Calculated properties

defect stannite In₂HgTe₄ by r²SCAN => heat of formation -0.4 eV atom⁻¹
siderite (FeCO₃) by HSE06 => computed minimum vertical gap between the valence and conduction bands 3.80 eV
perovskite MgNaF₃ in Pnma by revPBE => C33 106 GPa, C44 36.9 GPa, C66 38.9 GPa
EuKPSe₄ in P2₁/m by PBE => a 6.936 Å, unit cell dimension b 6.981 Å, lattice constant c 9.265 Å, beta 107.30 ° [experiment: a = 6.847, b = 6.952, c = 9.044 Å (crystal structure refinement, on the paper's own axes)]
Li₂GeO₃ in Cmc2₁ by r²SCAN (remark: without LO-TO splitting) => highest Γ-point phonon frequency 810 cm-1
Zn₂CaN₂ in P-3m1 by r²SCAN => heat of formation -0.5 eV atom⁻¹
perovskite NiKF₃ in Pm-3m by B3LYP => computed energy band gap 5.9 eV [experiment: band gap = 6.2 eV (cubic perovskite, approximate value)]
AlTi₃C₂ MAX phase by LAK (remark: the same as without the splitting, since it is a metal in LAK) => highest zone-center phonon frequency with LO-TO splitting 672 cm-1
Al₂Mn₃Si₃O₁₂ in Ia-3d by B3LYP => computed minimum vertical gap between the valence and conduction bands 5.57 eV
c-Zr3N4 in I-43d by vdW-DF3-opt2 => average volume per atom 11 A^3/atom [experiment: volume = 10.94 Å³/atom (diffraction)]
rock-salt RbBr by PBE0 => Debye temperature 136 K [experiment: Debye temperature = 131 K (calorimetric, limit T to 0 K)]
Nb₃KO₈ in Cmcm by PBE+D3 (remark: the highest of several in any direction) => longitudinal-optical (LO) phonon frequency at the Brillouin zone center 978 cm-1
Cs2ZnSn3Se8 in P212121 by BLYP (remark: it relaxed far from the starting structure) => a 8.107 Å, unit cell dimension b 14.877 Å, lattice constant c 19.608 Å [experiment: a = 7.815, b = 12.653, c = 18.375 Å (293 K, diffraction, on the paper's own axes)]
CsCl-type AuCs, r²SCAN-relaxed geometry by QSGW => computed minimum vertical gap between the valence and conduction bands 3.63 eV
gaspéite (NiCO₃) by r2SCANh => average volume per atom 9 A^3/atom [experiment: volume = 8.98 Å³/atom (diffraction)]
BaV₂O₆·H₂O in P2₁2₁2₁ by vdW-DF2 => G_iso 16.5 GPa, polycrystalline elastic modulus E 42.4 GPa, Poisson's ratio (polycrystalline average) 0.285, C11 60.4 GPa, C12 28.1 GPa, C13 23.8 GPa
CsSmCdSe3 in Cmcm by optB86b-vdW (remark: 4f levels left out) => computed energy band gap 2.0 eV [experiment: band gap = 2.47 eV (single crystal, (010) face)]
B2 RuHf by rVV10 => heat of formation -0.8 eV atom⁻¹ [experiment: formation enthalpy = -183.6 kJ/mol (calorimetry)]
In₄Te₃ in Pnnm by HSE06+D3 => computed minimum vertical gap between the valence and conduction bands 0.50 eV [experiment: band gap = 0.48 eV (In4Se3 type, orthorhombic, direct)]
corundum-type Ta₂Mg₄O₉, r²SCAN-relaxed geometry by HISS => computed minimum vertical gap between the valence and conduction bands 6.85 eV
WTe₂ in Pmn2₁ by vdW-DF-cx => computed energy band gap 0.0 eV [experiment: WTe2 (1T' monolayer, Pmn21): band gap = 0.06 eV (monolayer, film, ARPES)]
montebrasite (LiAlPO₅H) by r2SCAN+D3 (remark: of the electrons alone, at long wavelengths) => optical refractive index 1.63, birefringence δ 0.0289 [experiment: refractive index = 1.623 (montebrasite, at 589 nm, middle principal value)]
ScGdS₃ in Pnma by r2SCAN+D4 => a 7.042 Å, unit cell dimension b 9.482 Å, lattice constant c 6.389 Å [experiment: a = 7.036, b = 9.457, c = 6.383 Å (diffraction, on the paper's own axes)]
MgO in Fm-3m, structure from r2SCAN with the rVV10 vdW correction by r²SCAN => electronic part of the relative permittivity (ε_el) 2.99 [experiment: electronic permittivity = 3 (from n squared)]